Simulation summary

compound, space group, system, method, remark, result, measured
Ti4NbW3Cu4, Fmm2, -, r2SCAN meta-GGA, -, density of states within about 0.4 eV of the Fermi level 0.634 states/eV per atom, -
CoNi₃SiGe, "P3m1, no. 156", -, DFT (PBEsol), -, energy of formation -0.43 eV/atom, -
ZrSn2S4Se2, C2/m, -, PET-MAD-S 1.6+D3(BJ) (machine-learned potential), -, energy of formation -0.91 eV/atom, -
BaMn2As2, I4/mmm, -1% biaxial strain in the (100) plane, DFT (PBEsol), -, lattice constant c 12.89 Å; density 6.388 g/cm³; mean distance to the nearest neighbour 2.624 Å; shortest distance from Ba to its first shell of neighbours 3.366 Å; longest distance from Ba to its first shell of neighbours 4.034 Å; strain normal to the (100) plane 0.607 %, "unstrained BaMn2As2 (tetragonal ThCr2Si2-type, I4/mmm): a = 4.169, c = 13.473 Å (single crystal, 293 K, single-crystal x-ray diffraction)"
HfFe₂, "Fd3̄m, no. 227", -, DFT (PBEsol), -, volume 13.5 Å³/atom, -
Ag₆Ge₂O₇, "P2₁, no. 4", -, HSE06 hybrid DFT, -, theoretical band gap 1.21 eV, -
ZrNi₂In₅, "I4/mmm, no. 139", under biaxial strain of +1.5% in the (001) plane, HSE06 hybrid DFT, -, theoretical band gap 0.00 eV, -
Ti₂Ni₇, "Fmmm, no. 69", -, DFT (PBEsol), -, energy of formation -0.35 eV/atom, -
C6H17SbN2O5, P-1, -, r2SCAN meta-GGA, doubtful: it includes the strain energy of another functional's geometry, energy of formation -0.47 eV/atom, -
Co5Al4, I4/mmm, "-4.5% biaxial strain in the (001) plane, other dimensions held", PBEsol+DMFT, -, largest lasting moment of a d shell in the paramagnet 0.305 μB; largest instantaneous moment of a d shell 1.384 μB; mass enhancement of the quasiparticles 1.574, -
Fe₃Cu, "Pm3̄m, no. 221", -, PET-OMat-S (machine-learned potential), -, volume 11.7 Å³/atom, -
PbCdSnTe₃, "P3m1, no. 156", under biaxial strain of +3.6% in the (0001) plane, vdW-DF3-opt2, -, volume 32.2 Å³/atom, -
In3Al2PSb4, Cm, +4.5% shear strain between [010] and [001], HSE06 hybrid DFT, -, theoretical band gap 0.79 eV, -
Mn₂PbAl, "P4/mmm, no. 123", fixed Mn₂GaAl cell, DFT (PBEsol), -, net moment 0.63 μB/atom, -
MgLi₂SiSe₄, "I4̄2m, no. 121", -, DFT-LDA, -, energy of formation -1.00 eV/atom, -
SbInF₆, "R3̄, no. 148", "(0001) in-plane biaxial strain of -2.25%, no out-of-plane cell relaxation", r2SCAN meta-GGA, -, theoretical band gap 3.57 eV, -
PtCo₂CuRuAl₅, "Cm, no. 8", -, DFT (PBEsol), -, volume 13.8 Å³/atom, -
WSn2S4Se2, P3m1, -, HSE06+D3(BJ), doubtful: it includes the strain energy of another functional's geometry, energy of formation -0.32 eV/atom, -
HfW4Se10, P-3m1, -, r²SCAN+rVV10, -, density of states within about 0.4 eV of the Fermi level 0.426 states/eV per atom, -
C₁₇H₂₂B₁₀, "P1̄, no. 2", -, rVV10, without LO-TO splitting, top optical phonon 3138 cm-1, -
hexagonal Ge₂Bi₂Te₅, -, under biaxial strain of -2.4% in the (0001) plane, r2SCAN meta-GGA, -, hole mass (harmonic mean over directions) 0.142 m_e, -
HgSe₂, "Fm3̄m, no. 225", fixed ZnSe₂ cell, DFT (PBEsol), -, density of states within about 0.2 eV of the Fermi level 0.637 states/eV per atom; mean Fermi velocity 7.552 10⁵ m/s, -
AgNi₂SbTe₄, "I4̄2m, no. 121", -, DFT (PBEsol), -, volume 27.3 Å³/atom, -
C₃₀H₁₀F₆N₂O₄S₂, "P2₁/c, no. 14", -, TASK, -, theoretical band gap 1.05 eV, -
FeNb₂TeS₅, "Cm, no. 8", -, DFT-LDA, doubtful: it includes the strain energy of another functional's geometry, energy of formation -0.96 eV/atom, -
K2CdSiSe4, I-42m, -, r2SCAN meta-GGA, -, hole mass (harmonic mean over directions) 1.278 m_e, -
Fe₂Ir, "C2/m, no. 12", -, v2-sregTM, -, net moment 1.72 μB/atom, -
Fr₂PdF₅, "P4/mmm, no. 123", under biaxial strain of -1% in the (001) plane, r2SCAN meta-GGA, -, theoretical band gap 0.00 eV, -
ZnHg₅S₂Te₄, "P3m1, no. 156", -, Stillinger-Weber (force field), without LO-TO splitting, top optical phonon 326 cm-1, -
TaNbMn₂Ni₄, "P4/mmm, no. 123", +0.5% [001] uniaxial strain, PBEsol+DMFT, -, largest lasting moment of a d shell in the paramagnet 2.129 μB; largest instantaneous moment of a d shell 2.752 μB, -
Al2S3, I41md, on the lattice of Al2Se3, DD-r²SCANH, -, theoretical smallest direct gap 5.158 eV, "unstrained Al2S3 (α, P61): band gap 4.1 eV (300 K)"
Sc₂Ni₄AlSi₃, "P4̄m2, no. 115", -, BEEF-vdW, -, density of states within about 0.2 eV of the Fermi level 0.604 states/eV per atom, -